DFT results

AuAlSnSe4 (P1) by LDA (remark: doubtful) => energy relative to the I-4 order 34.53 meV/atom
Li4NCl (R-3m), +1.5% biaxial strain parallel to (10-10) by PBEsol => lattice constant a 3.609 Å, lattice constant c 19.92 Å, density 1.694 g/cm³, mean distance to the nearest neighbour 2.071 Å, shortest distance from Li to its first shell of neighbours 1.920 Å, longest distance from Li to its first shell of neighbours 2.148 Å [observed: unstrained Li4NCl (R-3m): a = 3.661, c = 19.743 Å (powder X-ray diffraction)]
ZrTiZnGa (I-4m2), -2.4% biaxial strain parallel to (001) by r2SCAN => lattice constant a 4.078 Å, lattice constant c 7.985 Å, density 6.856 g/cm³, mean distance to the nearest neighbour 2.854 Å, shortest distance from Ga to its first shell of neighbours 2.854 Å, longest distance from Ga to its first shell of neighbours 2.884 Å
ZrPtAl (P-62m), [1-100] axis strained uniaxially by -3% by PBEsol => volume 17.3 Å³ per atom
Nb2BiS6 (C2/m), -0.5% biaxial strain parallel to (001) by HSE12s => calculated band gap 0.00 eV
GaSF (P3m1) by QSGW => calculated band gap 6.15 eV
α-SrSiO3 (C2/c), -0.5% biaxial strain parallel to (010) by r2SCAN => longest distance from Si to its first shell of neighbours 1.673 Å, strain normal to the (010) plane 0.489 %
HfPdPb (Pnma), on the lattice of HfCuPb by BLYP => density of states within about 0.4 eV of the Fermi level 0.595 states/eV per atom
Mg4Sn3GeAs8 (P1) by TPSS => mean electron effective mass 0.08 electron masses
15R-ZnS, [1-100]–[11-20] shear strain: +2.25% by WC => mean electron effective mass 0.17 electron masses [observed: unstrained ZnS (hexagonal (C6v)): electron mass = 0.28 m_e (single crystal)]
CdTiTeO6 (P-31c) by SevenNet-l3i5 (machine-learned potential) => shear modulus (Hill average) 40.07 GPa, Young's modulus (Hill average) 106.5 GPa, highest zone-centre vibration of the computed cell 649.5 cm⁻¹, energy relative to the P312 order -1.042 meV/atom, Poisson's ratio (Hill average) 0.329, longitudinal speed of sound in a polycrystal 5.342 km/s
C3H3BrO2 (Cmc21), at a pressure of 3 GPa by PBEsol+D4 => hole mass (harmonic mean over directions) 2.697 m_e
PuCo3 (R-3m) by PBEsol+SOC (remark: doubtful: the run may have ended in a false, metastable or unconverged electronic or spin state) => net magnetic moment 0.00 μB per atom
SrAu2Ga2 (Fddd) by PBEsol => volume 22.2 Å³ per atom
CoZr4N5 (I4/m), ferromagnetic configuration by vdW-DF2 (remark: doubtful: it includes the strain energy of another functional's geometry) => formation energy -1.53 eV per atom
RuPd3Ge2Si2 (P4mm) by PBEsol => density of states within about 0.2 eV of the Fermi level 0.255 states/eV per atom, spin polarisation near the Fermi level 20.84 %, largest spin moment on one atom 0.450 μB
WMo3S4Te4 (P-6m2), [11-20]–[1-100] shear strain: +2.25% by SevenNet-0+D3(BJ) (machine-learned potential) => energy relative to the unstrained cell 0.921 meV/atom, shear stress 0.630 GPa
Pd2Zn3 (P-3m1) by r2SCAN => volume 15.9 Å³ per atom
SNF3 (Pnma), at a pressure of 4 GPa by LDA => calculated smallest direct gap 3.633 eV
Co2Ag2Sn3 (Amm2) by HSE06 => net magnetic moment 0.48 μB per atom
BiSb3Te6 (C2/c) by HSE06 => calculated band gap 0.00 eV [observed: BiSb3Te6 (alloy, R-3m): band gap = 0.17 eV (FTIR absorption edge)]
L12 PtNi3 (Pm-3m), [110]–[001] shear strain: +2.4% by PBEsol => net magnetic moment 0.59 μB per atom [observed: unstrained PtNi3 (Cu3Au type (L1_2), ordered, Pm-3m): saturation moment per atom = 0.38 μB (annealed, ordered; extrapolated to 0 K)]
LaSb2 (P4/nmm) by PBEsol => volume 29.2 Å³ per atom
Ga2Al3B3N8 (P-6m2) by rVV10 (remark: doubtful: it includes the strain energy of another functional's geometry) => formation energy -0.25 eV per atom